SrLuScO4 (Cmc21, No. 36) by r2SCAN meta-GGA => formation energy per atom -3.60 eV/atom
MgPtTe2Br2 (P-3m1, No. 164) by r²SCAN+rVV10 => mass per unit volume 6.46 g/cc, E_hull (compound itself excluded from the hull) 25 meV/atom, cohesion energy 3.69 eV/atom, electronic density of states at the Fermi level N(E_F) 0.15 per eV per atom
YAlGe (Cmcm, No. 63) by DFT (PBE) => net spin moment 0.00 μ_B/atom
CdTe2 (Pa-3, No. 205) by r²SCAN+rVV10 => cell volume per atom 30.8 Å³/atom
Cu3Ti2F14 (P-1) by r²SCAN+U => computed minimum direct energy gap 1.37 eV
CsCuSe (Cmcm) by DFT (PBE) => cell volume per atom 43.1 Å³/atom
LiAl(PO4)(OH) (P-1, No. 2) by DD-r²SCANH => offset of the lowest direct gap above the band gap computed with DD-r²SCANH 0.03 eV
CuI (P3m1, No. 156) by HSE06+D3 => computed minimum direct energy gap 2.97 eV, mass per unit volume 6.24 g/cc, E_hull (compound itself excluded from the hull) 5 meV/atom; vs lab value: CuI (F-43m): band gap = 2.95 eV; CuI (marshite, F-43m): density = 5.62 g/cm³ (298 K)